{"compound": "CuInS2 (copper indium sulfide)", "space_group": "P3m1", "method": "HSEsol", "calculated band-gap energy [eV]": 1.41, "lab value": "CuInS2 (I-42d): band gap 1.5 eV (optical absorption and thermoreflectance)"}